First-principles data

## C₄V₃Zr₃ in No. 156
optB88-vdW results
spin polarization ratio near the Fermi energy: 19.11 %
maximum spin magnetic moment on a single atom: 0.860 μB

## CuGd in No. 221, at p = 4 GPa
PBE results
spin polarization ratio near the Fermi energy: 4.15 %
maximum spin magnetic moment on a single atom: 6.811 μB

## CuZnPb2O6 in R3
PBE+U results
spin polarization ratio near the Fermi energy: -87.67 %

## GdGe₂Ru₂ in No. 139
PBEsol results
remark: doubtful
spin polarization ratio near the Fermi energy: -7.51 %

## S₆Sn₂V, 2D slab, biaxially strained in plane by -1%
PBEsol results
spin polarization ratio near the Fermi energy: 90.99 %
maximum spin magnetic moment on a single atom: 0.944 μB
energy relative to the unstrained structure: 2.309 meV per atom
average in-plane stress (tensile positive): -0.914 N/m

## O₄TiV in No. 7, under biaxial strain of -1.5% in the (010) plane
PBEsol results
remark: doubtful: the average over energy may be far from the value at the Fermi level itself, and can even change the other way
spin polarization ratio near the Fermi energy: 79.68 %

## Se₄VW, 2D slab, lattice parameters set to MoWSe₄ values
WC results
remark: doubtful
spin polarization ratio near the Fermi energy: -18.92 %

## Mn3Co6Ga2Sn in P-3m1, on the lattice of Mn3Co6Ga2Ge
LDA results
remark: doubtful: the average over energy may be far from the value at the Fermi level itself, and can even change the other way
spin polarization ratio near the Fermi energy: 50.64 %

## Co₈GeSi₃ in No. 6, -2% [010] uniaxial strain
PBEsol results
spin polarization ratio near the Fermi energy: -5.29 %
maximum spin magnetic moment on a single atom: 0.291 μB
energy relative to the unstrained structure: 4.030 meV per atom
σ_uniaxial (tensile > 0): -5.939 GPa

## CoFe in Cmmm, -1% uniaxial strain along [001]
PBEsol results
spin polarization ratio near the Fermi energy: -64.67 %
maximum spin magnetic moment on a single atom: 2.522 μB
σ_uniaxial (tensile > 0): -2.584 GPa
lab value: unstrained CoFe (Pm-3m): ordered moment 2.9 μB (for Fe, ordered alloy, neutron diffraction and magnetometer)

## HfNb₂O₈V in No. 65, -0.8% [001] uniaxial strain
r2SCAN results
spin polarization ratio near the Fermi energy: 81.24 %
maximum spin magnetic moment on a single atom: 1.845 μB

## LuMn₅ in No. 191, lattice parameters set to LuNi₅ values
PBE results
remark: doubtful
spin polarization ratio near the Fermi energy: 48.56 %

## Bi₂FeO₆Ru in No. 146
PBEsol results
remark: doubtful
spin polarization ratio near the Fermi energy: 21.70 %

## AgAlCoCu in No. 216, at p = 10 GPa
PBEsol results
remark: doubtful
spin polarization ratio near the Fermi energy: 2.31 %
maximum spin magnetic moment on a single atom: 0.355 μB

## Cr₂KLaO₆ in No. 123
PBE results
remark: doubtful
spin polarization ratio near the Fermi energy: 99.95 %

## MnNi in No. 123, lattice parameters set to PtMn values
LAK results
spin polarization ratio near the Fermi energy: -13.91 %

## S₄SnV, 2D slab, lattice parameters set to VSnSe₄ values
PBEsol results
remark: doubtful
spin polarization ratio near the Fermi energy: 63.00 %
maximum spin magnetic moment on a single atom: 0.724 μB

## NaNiO₂ in No. 63, magnetic ordering: ferromagnetic
LDA results
spin polarization ratio near the Fermi energy: 68.74 %
maximum spin magnetic moment on a single atom: 0.690 μB
lab value: NaNiO2 (monoclinic Jahn-Teller distorted layered structure, C2/m): ordered moment 1 μB (powder, for Ni, neutron diffraction)

## CoMn₃N in No. 160
PBE results
spin polarization ratio near the Fermi energy: 22.95 %
maximum spin magnetic moment on a single atom: 1.386 μB

## Co₂CuIn in No. 156
PW91 results
remark: doubtful
spin polarization ratio near the Fermi energy: -50.23 %

## AlMn₂P₂ in No. 65
PBE results
remark: doubtful
spin polarization ratio near the Fermi energy: 5.46 %

## VReTe4 in P-6m2, at 3 GPa
PBE results
spin polarization ratio near the Fermi energy: -25.14 %
maximum spin magnetic moment on a single atom: 1.025 μB

## WTi3O8 in C2/m, -1% biaxial strain in the (001) plane
PBEsol results
remark: doubtful: the run may have ended in a false, metastable or unconverged electronic or spin state
spin polarization ratio near the Fermi energy: 9.96 %
maximum spin magnetic moment on a single atom: 0.132 μB

## BaO₆RuSrTi in No. 99, under biaxial strain of -2.25% in the (110) plane
PBE results
remark: doubtful
spin polarization ratio near the Fermi energy: 9.82 %
maximum spin magnetic moment on a single atom: 0.274 μB

## CoFe₄ in No. 69, uniaxial ε_[100] = +3%, ε⊥ = 0
PBEsol results
spin polarization ratio near the Fermi energy: 3.26 %
maximum spin magnetic moment on a single atom: 2.437 μB
σ_uniaxial (tensile > 0): 7.817 GPa

## O₆RuSr₂Zr in No. 87
r2SCAN+rVV10 results
spin polarization ratio near the Fermi energy: -100 %
maximum spin magnetic moment on a single atom: 1.462 μB

## MnFe3N in Pm-3m
PBEsol results
spin polarization ratio near the Fermi energy: -13.15 %
maximum spin magnetic moment on a single atom: 3.510 μB

## VS2, sheet, +2.4% biaxial strain in its plane
r2SCAN results
spin polarization ratio near the Fermi energy: 10.36 %

## LaLuRu₆Sn₄ in No. 191, at p = 3 GPa
PBE results
spin polarization ratio near the Fermi energy: -7.66 %
maximum spin magnetic moment on a single atom: 0.226 μB

## CaO₆Ru₂Sr in No. 123
PBEsol results
spin polarization ratio near the Fermi energy: 9.01 %
GH: 72.14 GPa
modulus of elasticity (Hill average): 191.8 GPa
elastic stiffness c11: 332.6 GPa
elastic stiffness c12: 130.1 GPa
elastic stiffness c13: 112.5 GPa

## CoPtGeSi in Pmm2
PBE results
remark: doubtful
spin polarization ratio near the Fermi energy: -47.77 %
maximum spin magnetic moment on a single atom: 0.272 μB

## NbO₆RuSr₂ in No. 123
r2SCAN results
remark: doubtful
spin polarization ratio near the Fermi energy: -78.65 %